At the DFT (r2SCAN) level, TaTiMn₄B₂ in Amm2 (remark: doubtful) shows a volume per atom of 11.6 Å³/atom.
According to PET-OMat-S (machine-learned potential), Pd₃Co₂In₂ in C2/m (ε_biax = +1.5% in the (100) plane) has a volume per atom of 15.8 Å³/atom.
In the lab, As (R-3m) shows a volume of 21.30 Å³/atom (4 K, diffraction). At the PET-OMAD-S+D3(BJ) (machine-learned potential) level, gray As in R-3m (remark: doubtful: it relaxed to a cell whose proportions differ from the given one's by over 8%) shows a volume per atom of 19.7 Å³/atom.
According to MS2, Sc₂TiPd in P4/mmm has a volume per atom of 19.1 Å³/atom.
At the DFT-PBEsol level, NbCrTi4Si2C8 in Pm shows a volume per atom of 12.0 Å³/atom.
At the HSE12 level, CaCuZnGe₂ in I-4m2 shows a volume per atom of 18.3 Å³/atom.
At the PET-OMat-S (machine-learned potential) level, ZnNi₅ in Cmmm (uniaxial strain ∥ [100]: -1.5%) shows a volume per atom of 11.1 Å³/atom.
As measured, C14H4S12 (P-1) at ambient pressure has a volume of 15.67 Å³/atom (292 K, diffraction). At the PET-OMat-S+D3(BJ) (machine-learned potential) level, C₁₄H₄S₁₂ in P-1 (4 GPa) shows a volume per atom of 12.5 Å³/atom.
According to DFT-PBEsol, AuSnSb in P2₁3 (ε_biax = +2% in the (001) plane) has a volume per atom of 24.9 Å³/atom.
At the MACE-MPA-0 (machine-learned potential) level, SnCd₂S₂Se in I4mm shows a volume per atom of 23.3 Å³/atom.
According to DFT (r2SCAN), MoNi₉Sb₂ in P4/mmm has a volume per atom of 12.3 Å³/atom.
According to rVV10, Pd6TeSe7 in Cm has a volume per atom of 21.2 Å³/atom.
At the DFT (r2SCAN) level, CrRh₄ in I4/m (ε_biax = -3% in the (001) plane) shows a volume per atom of 13.3 Å³/atom.
According to hybrid DFT (HSE06), Ag₄CuCl₅ in R3m has a volume per atom of 25.8 Å³/atom.
At the MACE-MPA-0 (machine-learned potential) level, LiNbO3-type ZnTiO3 in R3c shows a volume per atom of 10.7 Å³/atom.
According to DFT (r2SCAN), TaNb₉ in P4/mmm (ε_biax = -1% in the (001) plane) has a volume per atom of 17.8 Å³/atom.